Simulation summary

Br substituting for Cl (next to 1 Mn) in Rb2MnCl4 (I4/mmm) (1 in 16) was studied in r²SCAN, where its substitution energy equals 0.34 eV.
The (001) surface of La3Co (Pnma) (6.5 Å film) was studied in GGA-PBEsol, where its work function equals 2.64 eV.
Within GGA-PBEsol, N substituting for O in H2Cu3O2F4 (P21/c) (1 in 8) (remark: not the ground state) is found to have a calculated gap between filled and empty levels of 0.067 eV.
Ti₅In (#65) was studied in HSE, where its density of states within about 0.2 eV of the Fermi level equals 0.933 states/eV per atom.
As measured, MnSe (P63mc) has a band gap of 3.5 eV (nanostructure, optical gap). Within HSE, MnSe (#186) (remark: not the ground state) is found to have a calculated band gap of 1.79 eV.
The point defect Cd_Fe in CuFeI₄ (#5) (site fraction 1/6) was studied in HSE, where its calculated widest gap near the Fermi level equals 1.367 eV, its net spin moment of the cell equals 4 μB and its largest spin moment on one atom equals 3.814 μB.
FeGa4Al (I4/mcm) was studied in r²SCAN, where its density of states within about 0.4 eV of the Fermi level equals 0.395 states/eV per atom, its spin polarisation near the Fermi level equals -34.76 % and its largest spin moment on one atom equals 1.588 μB.
Within LDA, the point defect Se_O (next to 2 Al and 2 Mg) in MgAl₂O₄ (#63) (site fraction 1/40) (remark: doubtful: it includes the strain energy of another functional's geometry) is found to have a substitution energy of 8.64 eV.
InGa₄Sb₅ (100) (#82) (9.8 Å thick film) was studied in GGA-PBEsol, where its calculated smallest direct gap equals 0.866 eV.
Within GGA-PBEsol, LaNi2GeN (Cmcm) is found to have a lowest optical phonon at the zone centre (negative if imaginary) of 101.2 cm⁻¹.
Within PBEsol+DMFT, the point defect Vac_V× (4-fold site) in V₃Mn₂Al₂ (#166) (periodic cell with 28 atoms) is found to have a largest lasting moment of a d shell in the paramagnet of 2.447 μB and a largest instantaneous moment of a d shell of 2.941 μB.
Ru substituting for Ti in ZrTiTe4 (P2/m) (1 in 4) was studied in r²SCAN+rVV10, where its lattice constant a equals 6.719 Å, its lattice constant b equals 3.853 Å, its lattice constant c equals 6.611 Å, its mean distance from the doped site to its 6 nearest neighbours equals 2.756 Å and its change in volume per atom equals -1.998 %.
Within GGA-PBEsol, Sr₂LuBiO₆ (010) (#14) (11.9 Å thick film) is found to have an electron affinity of 4.71 eV.
Ba₂SrCaTe₄ (#10) was studied in optPBE-vdW, where its calculated widest gap near the Fermi level equals 1.604 eV and its calculated gap between filled and empty levels equals 1.604 eV.
A free-standing 2D crystal of HfSeH₂ (#166) (2-layer slab) was studied in HSE06+D3, where its electron affinity equals 4.55 eV.
Within HSE, the point defect Zr_Ti (8-fold site) in Ti₅Ge₃O (#193) (site fraction 1/20) is found to have a density of states within about 0.4 eV of the Fermi level of 0.382 states/eV per atom.
Within GGA-PBEsol, a free-standing 2D crystal of TaPtS₂Se₂ is found to have a density of states within about 0.4 eV of the Fermi level of 0.481 states/eV per atom.
Sr₄CuAg₃Zn₂ (#8) was studied in r²SCAN, where its bulk modulus equals 36 GPa.
In experiments on undoped GdNbO4 (monoclinic fergusonite, C2/c), the band gap is 4.93 eV (powder, UV-vis diffuse reflectance). Within HSE, the point defect C_O (3-fold site) in fergusonite GdNbO₄ (site fraction 1/16) (remark: doubtful: a label or description may not fit the structure that was computed) is found to have a calculated widest gap near the Fermi level of 2.283 eV and a calculated gap between filled and empty levels of 2.283 eV.
The point defect Sn_Sb in ScZn₂SbO₆ (#146) (site fraction 1/4) was studied in r²SCAN, where its lattice constant a equals 5.227 Å, its lattice constant c equals 14.10 Å, its mean distance from the doped site to its 6 nearest neighbours equals 2.061 Å and its change in volume per atom equals 0.293 %.
The point defect V_Al× in Ti₅Al₂C₂N (#166) (periodic cell with 40 atoms) was studied in GGA-PBEsol, where its density of states within about 0.4 eV of the Fermi level equals 0.470 states/eV per atom.
Within MACE-MPA-0 (machine-learned potential), V₃Rh₂ (#69) is found to have a volume of 13.8 Å³/atom.
Rh₂PtAl₄ (#12) was studied in HSE, where its volume equals 14.7 Å³/atom.
Pt₁₂GaSn₃ (#123) was studied in SOGGA, where its density of states within about 0.4 eV of the Fermi level equals 0.400 states/eV per atom.
Within GGA-PBEsol, a (111) film of TiAl3 (about 11 Å thick) is found to have a work function of 4.48 eV.
Within r²SCAN, the (110) surface of MgAg2Cu (Fm-3m) (8.9 Å film) is found to have a surface energy of 1.06 J/m2.
La substituting for Sr (site 1 of 2) in Sr2Cu (Pnma) (1 in 16) was studied in HSE, where its density of states within about 0.4 eV of the Fermi level equals 0.738 states/eV per atom.
TaNb₂CrN₂ (100) (#129) (9.2 Å thick film) was studied in HSE (remark: doubtful: it includes the strain energy of another functional's geometry), where its surface energy equals 2.89 J/m2.
Within GGA-PBEsol, LaScPd₅PtSi (#8) is found to have a formation energy of -0.86 eV/atom.
Within GGA-PBEsol, orthorhombic antiperovskite Sr₃SiO (100) (10.6 Å thick film) is found to have an ionization potential of 1.88 eV.
Within HSE, ZrInSb₂ (#38) (remark: doubtful: it includes the strain energy of another functional's geometry) is found to have a formation energy of -0.43 eV/atom.
Within HSE, TiGeO₄ (#12) is found to have a lattice constant a of 10.04 Å, a lattice constant b of 3.752 Å, a lattice constant c of 7.435 Å, a density of 4.717 g/cm³, a mean distance to the nearest neighbour of 1.890 Å and a β of the conventional cell of 111.9 °.